Calculated properties

In experiments on Te (P3121), the volume is 34.00 Å³/atom (diffraction). At the PBEsol+D3(BJ) level, trigonal Te shows a volume of 30.0 Å³/atom.